Computed values

Compound	Space group	System	Method	Remark	Bulk modulus [GPa]	measured
strontium nickel oxide (Sr3Ni2O5)	Immm	-	rigid-ion Morse (force field)	doubtful: it relaxed to a cell whose proportions differ from the given one's by over 8%	89	-
Ag	Fm-3m	-	DFT (r2SCAN)	-	105	bulk modulus = 103.6 GPa
tantalum carbide (TaC)	P63/mmc	initially wurtzite	MACE-MPA-0 (machine-learned potential)	-	284	TaC (Fm-3m): bulk modulus = 344 GPa (room-temperature experiment of Brown et al. 1966)
intermetallic Ni9Pt2Mn	P4/mmm	-	MACE-MPA-0 (machine-learned potential)	-	202	-